First-principles data

According to HSE, ZrWSSe3 (P3m1) has a DOS within ~0.2 eV of EF of 0.212 states/eV per atom.

At the r²SCAN+D3(BJ) level, Ca2AlF8 (C2/m, monoclinic) (+3% shear strain between [100] and [010]) shows a computed electronic band gap of 0.00 eV.

At the r²SCAN+SOC level, WTi2TaC4 (R3m, rhombohedral) shows a DOS within ~0.2 eV of EF of 0.323 states/eV per atom.

At the GW (G₀W₀@PBEsol) level, HfPbGe2O8 (Pmmm) shows a computed Eg^dir of 1.610 eV.

According to DFT-LDA, RuCd2 (P4/mmm, tetragonal) (on the lattice of RuIn2) has a DOS within ~0.2 eV of EF of 0.803 states/eV per atom.

According to r²SCAN, SnSi13 (R3m, rhombohedral) has a formation energy of 0.05 eV/atom.

At the HSE level, wurtzite magnesium oxide (P63mc, hexagonal) shows a computed electronic band gap of 5.19 eV. Experimentally, MgO (Fm-3m) has a band gap of 7.8 eV.

According to HSE, W2TiMoTe8 (Pmm2, orthorhombic) has a DOS within ~0.4 eV of EF of 0.301 states/eV per atom.

At the HSE level, W2RuNi (Pmm2) (+1% uniaxial strain along [001]) (remark: doubtful: the average over energy may be far from the value at the Fermi level itself, and can even change the other way) shows a DOS within ~0.2 eV of EF of 0.642 states/eV per atom.

At the HSE level, Mg3CuAl3Ge2 (P-62m, hexagonal) (remark: doubtful: it includes the strain energy of another functional's geometry) shows a formation energy of -0.18 eV/atom.

At the r²SCAN level, scandium niobate (C2/m, monoclinic) (+0.8% biaxial strain in the (001) plane) shows a frequency of the lowest Γ-point optical mode (negative values denote imaginary frequencies) of 67.94 cm^-1.

At the r²SCAN level, Rb2SiSe3 (P-1, triclinic) shows a direction-averaged hole mass mh (harmonic mean) of 1.743 m₀ and a maximum zone-centre vibrational frequency of the computational cell of 468.5 cm^-1.

At the HSE12 level, Pt2Mo-type VNi2 (Immm, orthorhombic) (-2.4% biaxial strain in the (001) plane) shows a frequency of the lowest Γ-point optical mode (negative values denote imaginary frequencies) of 198.7 cm^-1.

At the GGA-PBEsol level, IrAuSn4 (P4/mmm) shows a ρ0 × λ (∥ c) of 13.41 10⁻¹⁶ Ω m².

According to AM05, K4SeS3 (P3m1) has a formation energy of -0.88 eV/atom.

At the TPSS level, InGa3PSb3 (Cm) shows a DOS within ~0.2 eV of EF of 0.411 states/eV per atom.

According to Stillinger-Weber (force field), HgZn3S3Te (R3m) (remark: without LO-TO splitting) has a maximum zone-center phonon frequency (no LO-TO splitting) of 452 cm^-1.

According to HSE, GaAl3P3Sb (Amm2) has a theoretical density of 3.366 g/cc, a mean NN distance of 2.408 angstrom, a cell length a of 3.992 angstrom, a lattice parameter b of 7.995 angstrom, a lattice parameter c of 11.29 angstrom and an average bond length from P to its 4 closest atoms of 2.409 angstrom.

According to PET-OMAD-S (machine-learned potential), In2Al4P5As (P3m1) has a V/N of 22.4 Å^3/atom.

According to GGA-PBEsol, body-centered cubic potassium (+2% biaxial strain in the (001) plane) has an ab-plane electron-phonon resistivity at 300 K of 6.387 μΩ·cm, a c-axis electron-phonon resistivity at 300 K of 6.674 μΩ·cm, a total EPC strength λ of 0.140 and an electronic mean free path at T = 300 K of 34.23 nm. Experimentally, unstrained K (Im-3m) has a resistivity of 7 μΩ cm (273 K), a resistivity of 6.15 μΩ cm (273 K) and an electron–phonon coupling constant of 0.13 (recommended thermodynamic lambda).

At the r²SCAN level, L12 VIr3 (+3% uniaxial strain along [001]) (remark: without LO-TO splitting) shows a maximum zone-center phonon frequency (no LO-TO splitting) of 184 cm^-1.

According to DD-r²SCANH, SrHfF6 (Fm-3m, cubic) (started as Fm-3m) has a computed Eg^dir of 13.60 eV.

According to WC, ZrMnCoGe (F-43m, cubic) has a frequency of the lowest Γ-point optical mode (negative values denote imaginary frequencies) of 196.9 cm^-1.

According to HSE, VZnAl2 (I-4m2) has a formation energy of -0.20 eV/atom.

At the r²SCAN level, BAl4As4Sb (Imm2, orthorhombic) shows a theoretical density of 4.043 g/cc, a mean NN distance of 2.405 angstrom, a cell length a of 3.941 angstrom, a lattice parameter b of 3.946 angstrom, a lattice parameter c of 28.54 angstrom and an average nearest-neighbor distance at the 4-coordinate B site of 2.267 angstrom.

At the HSE level, Zr2CAs (P63/mmc) shows a DOS within ~0.2 eV of EF of 0.411 states/eV per atom.

According to GGA-PBEsol, ordered Sn0.25Si0.25Ge0.5 (R3m, rhombohedral) (-3% biaxial strain in the (0001) plane) has an out-of-plane strain ε⊥ for the (0001) orientation of 1.569 %.

According to HSE, Ca2Pd2Li (Immm, orthorhombic) has a computed electronic band gap of 0.00 eV.

According to DFT-LDA, WCo2Ni (I4/mmm, tetragonal) has a DOS within ~0.2 eV of EF of 1.135 states/eV per atom and a ⟨vF⟩ of 2.272 10⁵ m/s.

At the HSE level, Cd3HgSTe3 (R3m) shows a computed Eg^dir of 0.614 eV.

At the PET-OMat-S (machine-learned potential) level, rutile tin dioxide (+3.6% biaxial strain in the (110) plane) shows a mean κ_lat (T = 300 K) of 19.09 W/(m K), a 300 K lattice thermal conductivity (LTC) transverse to the c axis of 16.75 W/(m K), a c-axis phonon thermal conductivity κph at T = 300 K of 23.79 W/(m K) and a directionally averaged lattice thermal conductivity at 300 K without isotope scattering of 19.68 W/(m K). Experiment gives unstrained SnO2 (P42/mnm) a thermal conductivity of 30.3 W/(m K) (ceramic, 311 K, 98% SnO2, bulk density 6.62 g/cm3). Experiment gives unstrained SnO2 (rutile, P42/mnm) a thermal conductivity of 55 W/(m K) (in the basal plane). Experiment gives unstrained SnO2 (tetragonal, P42/mnm) a thermal conductivity of 51.4 W/(m K) (single crystal, along c, 298 K, laser flash).

At the GGA-PBEsol level, Y2AsTe (R-3m, rhombohedral) shows a formation energy of -1.57 eV/atom.